DFT results

According to GW (G₀W₀@PBE), cubic perovskite SrTiO3 (-1.6% (001) biaxial strain) has a computed minimum vertical band gap of 3.588 eV. In experiments on unstrained SrTiO3 (Pm-3m), the smallest direct gap is 3.85 eV (spectroscopic ellipsometry at room temperature). According to LDA, SrCaTi2O6 in P4mm has a computed minimum vertical band gap of 2.334 eV. At the PBEsol level, BNO4 in P21 (15 GPa) shows a computed minimum vertical band gap of 5.949 eV. At the PBEsol level, CdGeTi2O6 in R3 (in the MgGeTi2O6 lattice) shows a computed minimum vertical band gap of 1.707 eV. According to HSEsol, OsRu3As8 in C2/m (in the OsRu3P8 lattice) (remark: doubtful: the step to a band edge, which was taken from another method's bands, may not hold here) has a computed minimum vertical band gap of 1.762 eV. According to PBE, GeSi2N4 in R3m (+2.4% biaxial strain in the (11-20) plane) has a computed minimum vertical band gap of 2.406 eV. At the PBEsol+D3 level, vacancy-ordered double perovskite Cs2SnCl6 shows a computed minimum vertical band gap of 2.134 eV. In the lab, it shows an optical gap of 3.97 eV (cubic vacancy-ordered double perovskite, powder, UV-visible reflectance/absorption). According to WC, Zn4S3Se in P3m1 has a computed minimum vertical band gap of 1.491 eV.